double perovskite Ba2ZnUO6
functional: r2SCAN
calculated smallest direct gap: 1.950 eV

Sr3SiO [Pnma, no. 62]
functional: PBEsol+D3(BJ)
calculated smallest direct gap: 0.284 eV
expt.: optical gap = 0.84 eV (from a Tauc plot for a direct gap, at room temperature, by diffuse reflectance, on a pressed powder)